Calculated properties

formula; space group; system; functional; calculated smallest direct gap [eV]; experiment
zinc-blende AlAs; F-43m; -4.5% biaxial strain in the (110) plane; HSE06@PBE; 2.663; unstrained AlAs (zinc blende, F-43m): smallest direct gap = 3.03 eV (300 K)
rhombohedral LaYAl₂O₆; R32, rhombohedral; -; DFT (PBEsol); 4.530; -
CuAu-ordered Ga₀.₅Al₀.₅N; P4̄m2, tetragonal; uniaxially strained by -1.5% along [001]; HSE06@PBE; 4.012; -
15R-ZnS; R3m; -; DFT (r2SCAN); 2.748; ZnS (β, F-43m): band gap = 3.54 eV (300 K)
rhombohedral ordered PbSe₀.₅Te₀.₅; R3̄m, rhombohedral; at 0.5 GPa; PBE0@PBE; 1.303; PbSe0.5Te0.5 (alloy, Fm-3m) at ambient pressure: band gap = 0.3 eV (300 K, optical gap)
hexagonal LiCuS; P6₃/mmc, hexagonal; ε_biax = +3% in the (0001) plane; GW (G0W0 from PBE); 1.045; -
monoclinic InAlSe₃; C2/m, monoclinic; -; HSE06@PBE; 0.853; -
Ba2PbSnO6; Fm-3m; at 6 GPa; DFT (r2SCAN); 0.520; -
trigonal Cd₃SeTe₂; P3m1, trigonal; uniaxially strained by -1% along [0001]; HSE06@PBE; 0.955; -
orthorhombic Si₂N₂O; Cmc2₁, orthorhombic; ε_biax = +3% in the (010) plane; GW (G0W0 from PBE); 6.364; -
CdZn3S3Te; P3m1; -; HSE06@PBE; 1.034; -
GeSiO4; Cmmm; +1.5% biaxial strain in the (001) plane, other dimensions held; PBE0@PBE; 4.937; -
monoclinic Ga₂AlBN₄; Pm, monoclinic; ε_biax = -3% in the (001) plane; rSCAN; 2.446; -
orthorhombic Sc₂B₃N₅; Fmm2, orthorhombic; cell parameters taken from Al₂B₃N₅; rev-vdW-DF2; 1.423; -
SnSiO4; Cmmm; -0.5% biaxial strain in the (001) plane; PBE0@PBE; 4.850; -
orthorhombic ordered Mg₀.₇₅Zn₀.₂₅O; Cmmm, orthorhombic; -; DFT (PBEsol); 3.342; -